formula	symmetry	system	method	remark	result	lab value
tetragonal Rb2VF4	I4/mmm	-1% biaxial strain in the (001) plane	GGA-PBEsol	-	V/N 16 Å3/atom	-
orthorhombic Al4PAs3	Amm2	-	r²SCAN	-	computed E_g^dir 1.775 eV	-
tetragonal WIr4Al5	P4/mmm	-	r²SCAN+rVV10	doubtful: it includes the strain energy of another functional's geometry	formation enthalpy -0.8 eV per atom	-
monoclinic K2Mg2AsP	P2_1/m	2 + 2 superlattice	GGA-PBEsol	-	modulus of rigidity (Hill average) 20.30 GPa; E_Hill 49.84 GPa; isotropic Poisson ratio (VRH) 0.228; longitudinal sound speed in the polycrystalline material 4.770 km/s; transverse elastic wave velocity in the polycrystal 2.833 km/s; Θ_D (elastic) 317.5 K	-
tetragonal HfTiZn	P4/nmm	-	vdW-DF-cx	-	DOS near E_F (about ±0.2 eV) 0.975 states/eV per atom	-
LiYPdSi	F-43m	-	GGA-PBEsol	-	formation enthalpy -0.7 eV per atom	-
hexagonal copper aluminum disulfide	P6_3/mmc	-	r²SCAN+D4	-	static dielectric constant ε_0 9	CuAlS2 (I-42d): static permittivity = 7
trigonal In2GaTe3	P-3m1	-1% biaxial strain in the (0001) plane	GGA-PBEsol	doubtful	ħω_p,c 6.133 eV; total energy per atom referenced to zero strain 1.035 meV atom⁻¹	-